Calculated properties

hcp cadmium, (10-10) biaxial strain, ε = -4.5% by PBEsol => lowest optical phonon at the zone centre (negative if imaginary) 13.36 cm⁻¹
GeSe, sheet, -2% biaxial strain in its plane by PBE => lowest optical phonon at the zone centre (negative if imaginary) 73.72 cm⁻¹
NbW3TiN5 (P3m1) by MACE-MPA-0 (machine-learned potential) => lowest optical phonon at the zone centre (negative if imaginary) 69.86 cm⁻¹
L12 TiCo3 by PBE => lowest optical phonon at the zone centre (negative if imaginary) 195.1 cm⁻¹
GeSb2S2Te2 (Imm2) by PET-OMat-S (machine-learned potential) => lowest optical phonon at the zone centre (negative if imaginary) -138.8 cm⁻¹
In2PAs (P-4m2), -1.2% biaxial strain in the (001) plane by PBE+D3 => lowest optical phonon at the zone centre (negative if imaginary) 60.50 cm⁻¹
Al4TeSe2S (P3m1) by PET-MAD-S 1.6+D3(BJ) (machine-learned potential) => lowest optical phonon at the zone centre (negative if imaginary) 21.18 cm⁻¹
Mg3Al2N4 (C2/c), (010) biaxial strain, ε = -2.25% by PBEsol => lowest optical phonon at the zone centre (negative if imaginary) 156.3 cm⁻¹, mean electronic relative permittivity 4.907, long-wavelength refractive index (mean over directions) 2.215
HgInS2 (P6_3/mmc) by MACE-MPA-0 (machine-learned potential) => lowest optical phonon at the zone centre (negative if imaginary) -57.16 cm⁻¹
CsAu3O2 (P-3m1), (10-10) biaxial strain, ε = -0.75% by PBE => lowest optical phonon at the zone centre (negative if imaginary) 20.19 cm⁻¹, mean electronic relative permittivity 4.228, long-wavelength refractive index (mean over directions) 2.056
Zr3Ag3Cd2 (Pmm2) by PET-OMat-S (machine-learned potential) => lowest optical phonon at the zone centre (negative if imaginary) -55.72 cm⁻¹
PbGeP2 (R3m) by PBE+D3(BJ) => lowest optical phonon at the zone centre (negative if imaginary) 46.33 cm⁻¹
ErCo4Si (P-6m2) by MACE-MPA-0 (machine-learned potential) => lowest optical phonon at the zone centre (negative if imaginary) 63.34 cm⁻¹
Li2CdSrH6 (P4/mmm) by PET-OMat-S (machine-learned potential) => lowest optical phonon at the zone centre (negative if imaginary) -173.5 cm⁻¹
ordered Ga0.5Al0.5N (P3m1), (0001) biaxial strain, ε = +1.5% by PBEsol => lowest optical phonon at the zone centre (negative if imaginary) 86.24 cm⁻¹, mean electronic relative permittivity 5.250, long-wavelength refractive index (mean over directions) 2.291, birefringence (extraordinary less ordinary index) 0.022 [measured: Ga0.5Al0.5N (alloy, P63mc): electronic permittivity = 4.4 (film, in the basal plane, infrared ellipsometry)]
SnCuPF (P4/mmm) by PBE => lowest optical phonon at the zone centre (negative if imaginary) -43.98 cm⁻¹
Al3PAsSb (Imm2) by PBE => lowest optical phonon at the zone centre (negative if imaginary) 72.87 cm⁻¹
TaVO5 (Pmn2_1), (010) biaxial strain, ε = +0.8% by PBE => lowest optical phonon at the zone centre (negative if imaginary) 36.10 cm⁻¹
La2YLuO6 (P3m1) by SevenNet-l3i5 (machine-learned potential) => lowest optical phonon at the zone centre (negative if imaginary) 53.36 cm⁻¹
CdI2-type magnesium bromide, (0001) in-plane biaxial strain of +1%, no out-of-plane cell relaxation by PBE+D3(BJ) => lowest optical phonon at the zone centre (negative if imaginary) 93.22 cm⁻¹, mean electronic relative permittivity 3.392, long-wavelength refractive index (mean over directions) 1.842, birefringence (extraordinary less ordinary index) -0.099
Sn2GeSe6, two-dimensional crystal, biaxially strained in plane by +6% by PBE => lowest optical phonon at the zone centre (negative if imaginary) 58.58 cm⁻¹
SnGe2O6 (C222), fixed TiGe2O6 cell by PBEsol => lowest optical phonon at the zone centre (negative if imaginary) -138.2 cm⁻¹
Mg2AsI (R3m), -1.5% uniaxial strain parallel to [11-20] by MACE-MPA-0 (machine-learned potential) => lowest optical phonon at the zone centre (negative if imaginary) 48.83 cm⁻¹
MgSnN2 (R3m), at 7.5 GPa by PBE => lowest optical phonon at the zone centre (negative if imaginary) 114.4 cm⁻¹
TaVMoP3 (P-6) by PET-OMAD-S (machine-learned potential) => lowest optical phonon at the zone centre (negative if imaginary) 169.5 cm⁻¹
NaCl-type thallium iodide, (001) biaxial strain, ε = +1% by PBE => lowest optical phonon at the zone centre (negative if imaginary) 35.96 cm⁻¹, mean electronic relative permittivity 5.394 [measured: unstrained TlI (Cmcm): electronic permittivity = 7.7 (square of refractive index, labelled sodium D line)]
BaSc2NbO6 (R32) by SevenNet-l3i5 (machine-learned potential) => lowest optical phonon at the zone centre (negative if imaginary) -220.7 cm⁻¹
hexagonal close-packed aluminum, (0001) biaxial strain, ε = -2.4% by MEAM (force field) => lowest optical phonon at the zone centre (negative if imaginary) 116.7 cm⁻¹
ordered Cd0.25Zn0.75O (Amm2), (001) biaxial strain, ε = +1.5% by SevenNet-l3i5+D3(BJ) (machine-learned potential) => lowest optical phonon at the zone centre (negative if imaginary) 60.58 cm⁻¹
PbSnS2 (R-3m) by r2SCAN => lowest optical phonon at the zone centre (negative if imaginary) -51.18 cm⁻¹
KInF4 (potassium tetrafluoroindate) (I-4m2) by LDA (remark: doubtful) => lowest optical phonon at the zone centre (negative if imaginary) -148.6 cm⁻¹
SnSSe (P2/m) by MACE-MPA-0+D3(BJ) (machine-learned potential) => lowest optical phonon at the zone centre (negative if imaginary) 63.98 cm⁻¹